Computed values

1. rhombohedral O3Te (space group R32): HSE06 theoretical direct band gap 2.35 eV, theoretical E_g^SOC 2.35 eV [measured: O3Te (VF3-type rhombohedral (phase I, beta-O3Te), R-3c): band gap 3.25 eV (powder)]
2. hexagonal HPrS (space group P6_3/mmc): HSE06 (remark: 4f levels left out) theoretical direct band gap 2.88 eV, theoretical E_g^SOC 2.87 eV